Simulation summary

| formula | space group | case | theory | cell volume per atom [A^3/atom] | expt. |
|---|---|---|---|---|---|
| PtNiAl3 | P3m1 | under uniaxial strain of +0.8% in the [1-100] direction | MACE-MPA-0 (machine-learned potential) | 15.2 | - |
| Li4AgInSn2 | R-3m | - | PET-MAD-S 1.6 (machine-learned potential) | 18.2 | - |
| HfCoNiSi2 | C2 | - | PET-OMat-S (machine-learned potential) | 13.4 | - |
| ReSTe | R3m | - | PBE+D3(BJ) | 20.1 | ReSTe (F-43m): volume = 21.11 Å³/atom (296 K, diffraction) |
| Pb2ZrSnO6 | P4mm | - | SevenNet-l3i5 (machine-learned potential) | 14.7 | - |
| Cd3Zn2S3Se2 | R3m | - | Stillinger-Weber (force field) | 24.0 | - |
| Cs2AgInCl6 double perovskite | - | - | MACE-MPA-0 (machine-learned potential) | 30.6 | volume = 28.68 Å³/atom (213 K, diffraction) |
| YZn3PAs2 | P-6m2 | (11-20) plane strained biaxially by +1.5% | PET-OMAD-S (machine-learned potential) | 25.7 | - |